First-principles data

Calculations on MgZnO2 (P3m1) with DFT-r2SCAN yield a volume of 11.8 Å³ per atom.

With DFT-r2SCAN, we obtain for PbCu2HgSeS3 (Cm) a volume of 22.9 Å³ per atom.

With DFT-r2SCAN, we obtain for FeRhSb6 (C2/m) a volume of 24.8 Å³ per atom.

Calculations on Ba5V5O14 (P-3m1) with DFT-r2SCAN yield a volume of 14.5 Å³ per atom.

With DFT-r2SCAN, we obtain for RbLiMgO2 (C2/m) a volume of 13.9 Å³ per atom.

With DFT-r2SCAN, we obtain for Sc3AsN (Cmcm) a volume of 16.4 Å³ per atom.

Calculations on Sr3Mg4Ge4 (Immm) with DFT-r2SCAN yield a volume of 24.2 Å³ per atom.

Calculations on LiSbSe2 (Pnma) with r2SCAN+rVV10 yield a volume of 25.1 Å³ per atom.

Calculations on Cu2GeSeS2 (Imm2) with r2SCAN+rVV10 yield a volume of 19.1 Å³ per atom.

With r2SCAN+rVV10, we obtain for Sc3ZnO (Pm-3m) a volume of 16.3 Å³ per atom.

Calculations on CdC6H9N9·3H2O (Cc) with r2SCAN+rVV10 yield a volume of 8.8 Å³ per atom. In the lab, it shows a volume of 9.57 Å³/atom (296 K, diffraction).

With DFT-r2SCAN, we obtain for BaNi2P4 (Immm) a volume of 17.5 Å³ per atom.